Computed values

| compound | symmetry | theory | V/N [Å^3/atom] | experiment |
|---|---|---|---|---|
| SmCrO3 | Pnma | PBE+D3 | 11.3 | SmCrO3 (Pm-3m): volume 11.50 Å³/atom (diffraction) |
| Pt | Fm-3m | PBE0 | 15.2 | volume 15.08 Å³/atom (diffraction) |
| cadmium ferrite (CdFe2O4) | - | PBEsol | 10.4 | - |
| post-perovskite CaIrO3 | - | r2SCAN+rVV10 | 11.2 | volume 11.31 Å³/atom (293 K, diffraction) |
| MgBr2 | P-3m1 | vdW-DF2 | 28.8 | - |
| BiSbTeSe2 | R3m | PBE+D3 | 29.0 | - |
| Ni2NbAl | Fm-3m | r2SCAN+rVV10 | 13.1 | - |
| Hf3Si2 | P4/mbm | r2SCAN0 | 17.9 | - |
| LaRh | Cmcm | r2SCAN+rVV10 | 23.2 | - |
| antifluorite Mg2Ge | Fm-3m | vdW-DF2 | 22.8 | - |
| α-ThSi2-type LaSi2 | I4_1/amd | revPBE | 22.1 | - |
| YbIn3 | Pm-3m | PBE | 25.4 | volume 24.60 Å³/atom (diffraction) |
| LuCo3 | R-3m | LDA | 12.6 | - |
| matlockite-type BiOI | - | BEEF-vdW | 27.4 | volume 24.34 Å³/atom (295 K, diffraction) |
| RuIn3 | P4_2/mnm | r2SCAN+D3 | 22.2 | - |
| AgAlTe2 | I-42d | r2SCAN0 | 30.5 | volume 29.31 Å³/atom (diffraction) |